Calculations on Ge4SSe2Te in Pm (+1.5% uniaxial strain along [100]) with DFT (LDA) yield an atomic volume of 22.6 Å³ per atom.
Calculations on B11 ZrAg in P4/nmm with MACE-MPA-0 (machine-learned potential) (remark: doubtful: it relaxed to a cell whose proportions differ from the given one's by over 8%) yield an atomic volume of 20.1 Å³ per atom. In the lab, it shows a volume of 19.85 Å³/atom (diffraction).
Calculations on WZ GaAs with MACE-MPA-0 (machine-learned potential) yield an atomic volume of 23.7 Å³ per atom. Experiment gives GaAs (F-43m) a volume of 22.59 Å³/atom (diffraction).
With DFT-PBE, we obtain for Cd2Zn3O5 in R3m an atomic volume of 14.1 Å³ per atom.
Calculations on AuInSSe in I212121 with DFT-PBE yield an atomic volume of 26.6 Å³ per atom.
Calculations on Hf3VS8 in P-3m1 (-1% biaxial strain in the (0001) plane) with rVV10 yield an atomic volume of 21.3 Å³ per atom.
Calculations on VGeSi in F222 (+0.8% biaxial strain in the (010) plane) with DFT-PBE yield an atomic volume of 14.0 Å³ per atom.
With PBE+U, we obtain for GdWVO6 in P-31c an atomic volume of 13.2 Å³ per atom.
With DFT-PBEsol, we obtain for SnGeSiN4 in Pm an atomic volume of 12.6 Å³ per atom.
With DFT-PBE, we obtain for Zn3V2O8 in Cmce an atomic volume of 11.6 Å³ per atom.
Calculations on ZnPbSi in P63/mmc with DFT-PBEsol yield an atomic volume of 20.9 Å³ per atom.
Calculations on Hf2Sn2S7Te in Cm (at 2 GPa) with PET-OMAD-S (machine-learned potential) yield an atomic volume of 22.7 Å³ per atom.
Calculations on Sr2RuZrO6 in P4/mmm (at 8 GPa) with LAK yield an atomic volume of 13.1 Å³ per atom.
Calculations on Ba2ZrTiO6 in P4mm with MACE-MPA-0+D3(BJ) (machine-learned potential) yield an atomic volume of 14.1 Å³ per atom.
With DFT-PBE, we obtain for CsCl-type RhIn an atomic volume of 17.0 Å³ per atom. Experiment gives RhIn (Pm-3m) a volume of 16.32 Å³/atom (diffraction).
Calculations on Ga4AsSb2P in Pm with DFT-r2SCAN yield an atomic volume of 25.1 Å³ per atom.
With SevenNet-l3i5 (machine-learned potential), we obtain for Pb2TiSnO6 in I4mm (-1% uniaxial strain along [100]) an atomic volume of 13.4 Å³ per atom.
With DFT-r2SCAN, we obtain for CuGeAs in F-43m an atomic volume of 17.6 Å³ per atom.
Calculations on face-centered cubic Ir (at 5 GPa) with MEAM (force field) yield an atomic volume of 14.0 Å³ per atom. Experimentally, Ir (Fm-3m) at ambient pressure has a volume of 14.15 Å³/atom (diffraction).
With PET-OMat-S+D3(BJ) (machine-learned potential), we obtain for RbNa5S6 in Amm2 (-1.5% biaxial strain in the (010) plane) an atomic volume of 23.2 Å³ per atom.
With DFT (LDA), we obtain for HgZnSe2 in P3m1 an atomic volume of 24.8 Å³ per atom.
With DFT (LDA), we obtain for PdCuAuBi in F-43m (at 5 GPa) an atomic volume of 16.5 Å³ per atom.
With DFT-PBEsol, we obtain for Hg6Si2O7 in C2/m an atomic volume of 16.9 Å³ per atom. Experiment gives it a volume of 16.74 Å³/atom (diffraction).
Calculations on Al5C3N in P6_3/mmc (+2% uniaxial strain along [0001]) with DFT-PBE yield an atomic volume of 11.5 Å³ per atom. In experiments on unstrained Al5C3N (P63mc), the volume is 11.22 Å³/atom (diffraction).